Simulation summary

Formula & Symmetry & System & experiment & Theory & Remark & Atomic volume [Å³ per atom] \\
\hline
ordered Sr$_{0.5}$Ca$_{0.5}$B$_2$C$_2$ & P4/mcc, no. 124 & - & - & PBEsol & - & 11.0 \\
GeSnC & P2/c & - & - & PET-OMat-S (machine-learned potential) & - & 19.9 \\
LuMn$_2$Sn$_2$ & I4/mmm, no. 139 & - & - & PBEsol & not the ground state & 20.2 \\
Cs$_2$LiInCl$_6$ & Fm-3m, no. 225 & - & Cs2LiInCl6 (R-3m): volume 28.02 Å³/atom (diffraction) & MS1 & - & 28.4 \\
HfNi4S4 & I-42m & - & - & r2SCAN+rVV10 & - & 16.2 \\
ordered Ge$_{0.9}$Sn$_{0.1}$ & I-4, no. 82 & (001) plane strained biaxially by +1.6% & - & optPBE-vdW & - & 25.8 \\
Nb5Si3 & I4/mcm & at 8 GPa & Nb5Si3 (I4/mcm) at ambient pressure: volume 15.91 Å³/atom (diffraction) & PBEsol & - & 15.3 \\
BaAu2HfSe4 & I222 & - & - & HSE06 & - & 29.5 \\
C$_6$F$_6$ & P2$_1$/c, no. 14 & - & C6F6 (I41/a): volume 12.62 Å³/atom (125 K, diffraction) & r2SCAN+D3(BJ) & doubtful: two programs disagree under rVV10 & 12.0 \\
YRu & R-3m & - & - & HSE06 & - & 20.2 \\
ordered Zr$_{0.75}$Ti$_{0.25}$As & P3m1, no. 156 & under an applied pressure of 7.5 GPa & - & PBEsol & - & 18.1 \\
Pd$_7$Cd & Fm-3m, no. 225 & - & - & r2SCAN & - & 15.4 \\
Pb$_4$MgS$_2$Se$_3$ & R-3m, no. 166 & - & - & r2SCAN+SOC & - & 26.4 \\
iron distannide (FeSn$_2$) & I4/mcm, no. 140 & (001) plane strained biaxially by -1.6% & unstrained FeSn2 (I4/mcm): volume 18.92 Å³/atom (295 K, diffraction) & r2SCAN+rVV10 & doubtful & 18.5 \\
TaSTe & F-43m, no. 216 & - & - & vdW-DF-cx & - & 23.6 \\
InGa4P2As3 & Imm2 & -4.5% biaxial strain in the (001) plane & - & r2SCAN & - & 21.6 \\
BeAg2GeTe3S & P1 & - & - & HSE06 & - & 26.2 \\
ordered ZrNbAl$_{0.5}$Ga$_{0.5}$ & P4/nmm, no. 129 & - & - & PBEsol & - & 18.7 \\
rhombohedral S & R-3 & -2.25% biaxial strain in the (11-20) plane & unstrained S (R-3): volume 24.10 Å³/atom (diffraction) & optPBE-vdW & - & 24.3 \\
HoSb$_2$O$_4$Cl & P4/mmm, no. 123 & - & - & MACE-MPA-0 (machine-learned potential) & - & 15.5 \\
Zn$_3$PbTe$_4$ & P-43m, no. 215 & - & - & WC & - & 32.0 \\
Pt$_2$Si$_3$ & P6$_3$/mmc, no. 194 & under an applied pressure of 12 GPa & - & AM05 & - & 14.8 \\
Sr2WO4 & I4/mmm & +3% biaxial strain in the (100) plane & - & MACE-MPA-0 (machine-learned potential) & - & 15.3 \\
TiNb5NiPt & Pmm2 & -0.75% biaxial strain in the (100) plane & - & PBEsol & - & 16.0 \\
AgFeP & P4/nmm & at 1.5 GPa & - & PBEsol & - & 13.3 \\
YPd$_2$Pb$_2$ & I4/mmm, no. 139 & - & - & r2SCAN-L & - & 24.2 \\
Ca$_2$Si$_3$O$_8$ & C2/m, no. 12 & (001) plane strained biaxially by +1% & - & PBEsol & - & 10.5 \\
MnPd$_2$Zn & Fm-3m, no. 225 & - & - & MACE-MPA-0 (machine-learned potential) & - & 14.7 \\
Zr$_2$CrAg & P4/mmm, no. 123 & - & - & r2SCAN & - & 18.6 \\
C$_{16}$H$_{12}$N$_2$O$_8$PtS$_4$ & P-1, no. 2 & under an applied pressure of 4 GPa & C16H12N2O8PtS4 (P-1) at ambient pressure: volume 11.49 Å³/atom (173 K, diffraction) & HSE06+D3(BJ) & doubtful: the cell isn't fully relaxed & 9.6 \\
Mg$_2$Cu & Fm-3m, no. 225 & - & Mg2Cu (Fddd): volume 18.22 Å³/atom (diffraction) & vdW-DF2 & - & 21.5 \\
Ti3Sn & Cmcm & - & - & AM05 & - & 17.3 \\